Computed values

rev-vdW-DF2 gives CuAu-ordered GaP<sub>0.5</sub>As<sub>0.5</sub> an atomic volume of 22.2 Å³/atom.
PBEsol predicts that CoSe (P63mc) (at 3 GPa) has an atomic volume of 15.8 Å³/atom. As measured, CoSe (P63/mmc) at ambient pressure has a volume of 15.12 Å³/atom (diffraction).
LDA predicts that gamma-TiCu (P4/nmm) (+2.25% biaxial strain in the (001) plane) has an atomic volume of 13.7 Å³/atom. Measurements on unstrained TiCu (P4/nmm) find a volume of 14.22 Å³/atom (diffraction).
MACE-MPA-0 (machine-learned potential) predicts that Ni<sub>2</sub>Si (Fm-3m, #225) has an atomic volume of 12.6 Å³/atom. As measured, Ni2Si (P63/mmc) has a volume of 10.51 Å³/atom (diffraction).